Calculated properties

ZnCu₂GeTe₄ (I-4), under uniaxial strain of +1.5% in the [001] direction by r2SCAN => average volume per atom 27.3 Å3/atom
C₁₈H₈N₄O₂ (C2/m), pressurized to 2 GPa by SevenNet-0+D3(BJ) (machine-learned potential) (remark: doubtful: it relaxed to a cell whose proportions differ from the given one's by over 8%) => average volume per atom 8.5 Å3/atom [experiment: C18H8N4O2 (C2/m) at ambient pressure: volume = 10.04 Å³/atom (296 K, diffraction)]
Hf4NbN4 (I4/m), at 5 GPa by PET-OMAD-S (machine-learned potential) => average volume per atom 12.1 Å3/atom
Eu₂O₂Se (P-3m1), under uniaxial strain of +3% in the [11-20] direction by PBEsol => average volume per atom 18.2 Å3/atom
V₂KS₂O (P4/mmm) by r2SCAN => average volume per atom 18.1 Å3/atom
Pt₄ScCa₃ (P4/mmm) by SevenNet-0 (machine-learned potential) => average volume per atom 20.6 Å3/atom
VK₂Cl₅Br (I4mm) by r2SCAN => average volume per atom 26.4 Å3/atom
ordered MnSn₀.₅Ge₀.₅ (I4mm), +2% isotropic strain within the (001) plane by r2SCAN-L => average volume per atom 15.5 Å3/atom
Na3CrI6 (P-31c) by PBEsol => average volume per atom 35.4 Å3/atom
TiAg₂Cl₆ (R-3) by rev-vdW-DF2 => average volume per atom 22.6 Å3/atom
ordered AgBS₀.₅Se₁.₅ (P1), P1 atomic arrangement with 42% mixed pairs by PBEsol => average volume per atom 17.7 Å3/atom
C₆H₂B₂F₂Se₄ (P-1) by rVV10 => average volume per atom 15.8 Å3/atom
Ga₁₀NiLa₂ (I4/mmm), +2% isotropic strain within the (100) plane by PBEsol => average volume per atom 18.9 Å3/atom
In3GaAs3Sb (P4/mmm) by PBEsol => average volume per atom 23.2 Å3/atom
Nb2MoNi (P4/mmm) by PBEsol => average volume per atom 15.2 Å3/atom
alpha-Ta2C (P-3m1) by OFR2 => average volume per atom 13.7 Å3/atom [experiment: volume = 13.77 Å³/atom (293 K, diffraction)]
CoBa₂B₂O₆ (R-3m), +2.4% isotropic strain within the (0001) plane by r2SCAN => average volume per atom 12.8 Å3/atom
ordered In₀.₄Al₀.₆N (C2/m), +1% isotropic strain within the (001) plane by PET-MAD-S 1.6+D3(BJ) (machine-learned potential) => average volume per atom 10.1 Å3/atom
AlIn₅As₃Sb₃ (Amm2) by PBEsol => average volume per atom 24.4 Å3/atom
Gd2S3-type yttrium(III) oxide, pressurized to 10 GPa by r2SCAN => average volume per atom 12.1 Å3/atom [experiment: Y2O3 (Ia-3) at ambient pressure: volume = 14.81 Å³/atom (diffraction)]
8H-ZnS (P63mc), -1.2% biaxial strain in the (11-20) plane by MACE-MPA-0 (machine-learned potential) => average volume per atom 19.9 Å3/atom [experiment: unstrained ZnS (8-layer polytype, P63mc): volume = 19.71 Å³/atom (diffraction)]
VRh6In (P4/mmm) by PBEsol => average volume per atom 14.0 Å3/atom
W₄BC (P2/c), +0.75% isotropic strain within the (100) plane by r2SCAN => average volume per atom 12.9 Å3/atom
SrCaMg4Al4N8 (P1) by HSE06 => average volume per atom 12.1 Å3/atom